When Ba6CdSn3Nb2O18 in I4/m (carriers: holes) is calculated with HSE06 with spin-orbit coupling where it matters, averaged at 300 K, the average effective mass of holes with the HSE06 hybrid functional is 0.69 m_e.

When molybdenum disulphide in P63/mmc is calculated with a calculation of masses (PBEsol's bands fitted to HSE06's, with spin-orbit coupling), the average effective mass of holes with the HSE06 hybrid functional is 0.62 m_e, the p-type Fermi surface complexity factor calculated with the HSE06 hybrid functional is 1, the HSE06 hole DOS mass is 0.62 m_e, the hole mass m_h along the lowest-mass direction with the HSE06 hybrid functional is 0.54 m_e, the m_h* in the heaviest direction (HSE06) is 0.86 m_e and the min[E_VB1(k) − E_VB2(k)] for the top two valence bands near the VBM (HSE06) is 0.72 eV. In the lab, MoS2 (P63/mmc) shows a hole mass of 0.8 m_e (2H, in the basal plane, 20 K, ARPES).

We ran HSE06 with spin-orbit coupling where it matters, averaged at 300 K on orthorhombic strontium stannate in Pnma (carriers: holes) and found that its average effective mass of holes with the HSE06 hybrid functional is 2.01 m_e.

When WMoSe4 in P-6m2 is calculated with HSE06 with spin-orbit coupling where it matters, averaged at 300 K, the average effective mass of holes with the HSE06 hybrid functional is 0.55 m_e.

When Ca2ZnN2 (calcium zinc nitride) in I4/mmm is calculated with HSE06 with spin-orbit coupling where it matters, averaged at 300 K, the average effective mass of holes with the HSE06 hybrid functional is 1.06 m_e.

We ran a calculation of masses (PBEsol's bands fitted to HSE06's, with spin-orbit coupling) on NaZnP (sodium zinc phosphide) in P63/mmc (carriers: holes) and found that its average effective mass of holes with the HSE06 hybrid functional is 0.52 m_e, its hole mass m_h along the lowest-mass direction with the HSE06 hybrid functional is 0.36 m_e, its m_h* in the heaviest direction (HSE06) is 5.60 m_e, its HSE06 hole DOS mass is 0.82 m_e, its assured HSE06 hole DOS effective mass is 0.82 m_e and its p-type Fermi surface complexity factor calculated with the HSE06 hybrid functional is 2.

We ran HSE06 with spin-orbit coupling where it matters, averaged at 300 K on Ba2ZnN2 (barium zinc nitride) in I4/mmm and found that its average effective mass of holes with the HSE06 hybrid functional is 0.83 m_e.